## NaInSe2 (R-3m)
r2SCAN+rVV10 results
E_coh: 3.31 eV/atom

## RbAuI3 (C2/m)
HSE06+D3 results
theoretical band-gap energy: 0.98 eV
experiment: band gap = 1.11 eV (distorted double perovskite, monoclinic, powder absorption spectroscopy)